Calculated properties

Q: What does r²SCAN+rVV10 give for ZnAlPSe (Pca21)?
A: The volume per atom is 21.4 A^3/atom.

Task: estimate the r²SCAN+rVV10 result for Ga2GeO5 (P21/c).
Answer: volume per atom 12.1 A^3/atom

Task: estimate the HSE06 hybrid DFT result for MgGa2SiAs4 (I-42m).
Answer: volume per atom 23.2 A^3/atom

Q: What does r²SCAN+rVV10 give for Ho2SnI2 (P-3m1)?
A: The volume per atom is 34.6 A^3/atom.

As measured, AlSb (F-43m) has a volume of 28.86 Å³/atom (diffraction).
Q: What does r2SCAN meta-GGA give for AlSb (aluminium antimonide) (F-43m)?
A: The volume per atom is 29.4 A^3/atom.

Q: What does HSE06 hybrid DFT give for TlBi2O6 (P42/mnm)?
A: The volume per atom is 14.4 A^3/atom.

Q: What does r2SCAN meta-GGA give for Ti4CrBi2 (I4/mcm)?
A: The volume per atom is 20.2 A^3/atom.

Q: What does r²SCAN+rVV10 give for Li3VSe4 (P-43m)?
A: The volume per atom is 28.2 A^3/atom.

Q: What does HSE06+D3 give for MgSb4Te7 (P-3m1)?
A: The volume per atom is 29.5 A^3/atom.

Q: What does r2SCAN meta-GGA give for ZnBe3Se4 (R3m)?
A: The volume per atom is 18.6 A^3/atom.

Q: What does r2SCAN meta-GGA give for Nb3Mo3AlSn (R3)?
A: The volume per atom is 16.9 A^3/atom.

Q: What does r2SCAN meta-GGA give for CaSn5O11 (Cmcm)?
A: The volume per atom is 13.8 A^3/atom.

Q: What does r²SCAN+rVV10 give for BaIn3Sn2 (P-3m1)?
A: The volume per atom is 29.4 A^3/atom.

Q: What does r2SCAN meta-GGA give for Ta2VC3 (C2/m)?
A: The volume per atom is 10.5 A^3/atom.

Task: estimate the r2SCAN meta-GGA result for MgAuF5 (C2/c).
Answer: volume per atom 13.8 A^3/atom

Q: What does r2SCAN meta-GGA give for double perovskite strontium aluminum niobate (no spin)?
A: The volume per atom is 11.8 A^3/atom.